DFT results

Q: What does DFT (PBEsol) give for LaRh3B2 (space group P6/mmm)?
A: The atomic volume is 13.3 Å3/atom.
In the lab, LaRh3B2 (P6/mmm) shows a volume of 13.63 Å³/atom (diffraction).

Task: estimate the hybrid DFT (HSE06) result for the (11$\bar{2}$0) face of TlAcSe$_{2}$ (space group No. 166) (thickness t = 11.3 Å).
Answer: calculated electronic band gap 1.94 eV